DFT results

alpha-PbO2-type GeO2; r2SCAN+rVV10; electron band mass: 0.24 m0
Ge2BiInTe5 (R3m, rhombohedral); LDA; ΔHf: -0.17 eV atom⁻¹
L12 LuAl3 (Pm-3m), +1% biaxial strain in the (001) plane; PET-OMAD-S (machine-learned potential); strain energy: 1.122 meV atom⁻¹; average in-plane normal stress (+ tensile, − compressive): 0.932 GPa
PbZrO2Se (P4/mmm); PBEsol; electron band mass: 0.13 m0
smithsonite (ZnCO3) (R-3c); PBE; mass per unit volume: 4.245 g/cm³; avg. NN distance rNN: 1.468 Å; a: 4.720 Å; c-axis lattice parameter: 15.26 Å; ⟨d⟩ from the Zn site to its 6 NNs: 2.145 Å [experimental value: density 4.3 g/cm³ (smithsonite), a = 4.66, c = 15.02 Å (smithsonite)]
beta-Si3N4 (P6_3/m, hexagonal), under biaxial strain of +1.6% in the (0001) plane, other dimensions fixed; PBEsol; lowest optical-branch frequency at the BZ center (negative for an imaginary mode): 182.9 1/cm; average high-frequency dielectric constant: 4.358 [experimental value: unstrained Si3N4 (P63/m): electronic permittivity 4]
VSnS2Se2 (P3m1, trigonal), (0001) plane strained biaxially by -0.8%; PBE+D3(BJ); mean atomic volume: 20.9 Å³/atom
Sc2AlN3 (Immm, orthorhombic), (001) plane strained biaxially by -1.5%; r2SCAN+rVV10; electron band mass: 0.33 m0
ordered W0.5Mo0.5S2, free-standing 2D crystal; GFN1-xTB (tight binding); average in-plane Young's modulus of the sheet: 95.44 N/m
α-MoSi2, (110) plane strained biaxially by +1%; CHGNet 0.3.0 (machine-learned potential); mean atomic volume: 13.7 Å³/atom [experimental value: unstrained MoSi2 (I4/mmm): volume 13.42 Å³/atom (diffraction)]
BiScO3 (Pm-3m, cubic); PBEsol; mean atomic volume: 13.1 Å³/atom [experimental value: BiScO3 (C2): volume 13.73 Å³/atom (diffraction)]
ordered NbS1.5Se0.5 (P3m1, trigonal); GFN1-xTB (tight binding); mean atomic volume: 16.5 Å³/atom